Simulation summary

According to GGA-PBEsol, ordered Cd₀.₅Zn₀.₅SiS₃ in R3, rhombohedral has a cell volume per atom of 18 Å3/atom.

According to BLYP, SnTi3S8 in P-4 (remark: doubtful: it relaxed to a cell whose proportions differ from the given one's by over 8%) has an electron band mass of 2.66 m_0.

According to r²SCAN, KCdCO₃F in P-6m2, hexagonal (remark: without LO-TO splitting) has a highest-frequency Γ mode without LO–TO splitting of 1470 cm⁻¹. When KCdCO3F (P-6m2) is measured, the highest zone-centre phonon is 1432 cm⁻¹ (powder, FTIR absorption in KBr).

At the GGA-PBE level, Tb₃VCd₅ in R-3, rhombohedral shows a lattice constant a of 8.844 Å and a lattice parameter c of 19.35 Å.

According to LDA, C11b Cr₂Al in I4/mmm, tetragonal (remark: doubtful: it includes the strain energy of another functional's geometry) has an enthalpy of formation of -0.1 eV per atom. Measurements on it find a formation enthalpy of -32.7 kJ/mol (C11).

At the GGA-PBEsol level, Ag₅CuSn₂ in Pmm2, orthorhombic (-3% biaxial strain in the (001) plane) shows a distance from Ag to its farthest first-shell neighbor of 3.140 Å and a strain perpendicular to the (001) plane of 4.584 %.

According to GGA-PBE, ordered Sn₀.₅Ge₁.₅SiN₄ in Pm, monoclinic (+3% shear strain between [010] and [001]) has a calculated direct gap Eg,dir of 2.018 eV.

At the GGA-PBEsol level, BaTiF₆ in R-3, rhombohedral (on the lattice of BaSnF6) (remark: doubtful) shows an electron band mass of 5.60 m_0.

At the GGA-PBE level, RuSi₂ in Fm-3m, cubic shows a near-Fermi-level density of states (DOS, window half-width ≈ 0.2 eV) of 0.778 states/eV per atom and an average band velocity magnitude at EF of 5.427 10⁵ m/s.

At the PET-OMat-S (machine-learned potential) level, ordered CdS₀.₂₅Se₀.₅Te₀.₂₅ in P3m1, trigonal shows a C44 of 13.84 GPa, a polycrystalline Poisson's ratio ν (Hill average) of 0.337, a polycrystalline P-wave velocity of 3.504 km s⁻¹, a shear sound speed (polycrystalline) of 1.737 km s⁻¹ and a Debye temperature from elastic wave velocities of 185.9 K.

According to BLYP, Cu₃Sn in Pmmn, orthorhombic has a near-Fermi-level density of states (DOS, window half-width ≈ 0.2 eV) of 0.288 states/eV per atom.

At the GGA-PBEsol level, bcc Ta shows a bulk modulus K of 211 GPa. In the lab, it shows a bulk modulus of 200 GPa.